1. Au$_{2}$In in Amm2: PET-OMat-S (machine-learned potential) (remark: without LO-TO splitting) highest zone-center phonon frequency 150 cm-1
2. RbI$_{3}$ (rubidium triiodide) in I4/mmm: DFT-PBE (remark: doubtful: it relaxed to a cell whose proportions differ from the given one's by over 8%; without LO-TO splitting) highest zone-center phonon frequency 119 cm-1
3. wurtzite gallium(III) nitride in P6$_{3}$mc, biaxial ε$_{∥}$ = +0.75%, (0001) plane: Tersoff (force field) (remark: without LO-TO splitting) highest zone-center phonon frequency 779 cm-1; vs lab value: unstrained GaN (P63mc): highest zone-centre phonon 692 cm⁻¹ (300 K, inelastic x-ray scattering)
4. MgAl3B8 in Pmmm: DFT-PBEsol (remark: without LO-TO splitting) highest zone-center phonon frequency 962 cm-1
5. ordered Cs$_{0.5}$K$_{0.5}$ in Pm$\bar{3}$m, biaxial ε$_{∥}$ = -1%, (001) plane: DFT-PBEsol (remark: doubtful: the differences between the cells may be largely numerical noise or rounding; without LO-TO splitting) highest zone-center phonon frequency 59 cm-1
6. N$_{5}$Sc$_{4}$Y in I4/m: DFT-r2SCAN (remark: without LO-TO splitting) highest zone-center phonon frequency 576 cm-1
7. GeRu in Pm$\bar{3}$m, lattice parameters set to RuSi values: DFT-PBEsol (remark: without LO-TO splitting) highest zone-center phonon frequency 222 cm-1
8. LaRbS2 in R-3m, -1% isotropic strain within the (0001) plane: PET-OMat-S (machine-learned potential) (remark: without LO-TO splitting) highest zone-center phonon frequency 238 cm-1